Simulation summary

r2SCAN meta-GGA run on ZrTi2Te (zirconium titanium telluride) (Cmcm) finished: log moment slope with log volume = 1.90, hydrostatic bulk modulus = 114 GPa
r²SCAN+rVV10 run on TaWSe4 (tantalum tungsten selenide) (P-6m2) finished: log moment slope with log volume = 1.25, hydrostatic bulk modulus = 35.4 GPa
r2SCAN meta-GGA run on B2 FeCo (Pm-3m) finished: log moment slope with log volume = 0.37, hydrostatic bulk modulus = 199 GPa; vs experiment: bulk modulus 188 GPa (300 K)
r²SCAN+U run on Mn3Cr2Ti(PO4)6 (P1) finished: log moment slope with log volume = 0.21, hydrostatic bulk modulus = 135 GPa
r2SCAN meta-GGA run on intermetallic Ti3Pd2In3 (Immm) finished: log moment slope with log volume = 1.54, hydrostatic bulk modulus = 115 GPa
r2SCAN meta-GGA run on intermetallic Ti5Ta2Al2 (C2/m) finished: log moment slope with log volume = 3.88, hydrostatic bulk modulus = 129 GPa
r2SCAN meta-GGA run on perovskite-type Rh3PrB (remark: 4f moments left out) finished: log moment slope with log volume = 4.80, hydrostatic bulk modulus = 181 GPa
r2SCAN meta-GGA run on intermetallic TiFeNiGa (F-43m) finished: log moment slope with log volume = 2.21, hydrostatic bulk modulus = 167 GPa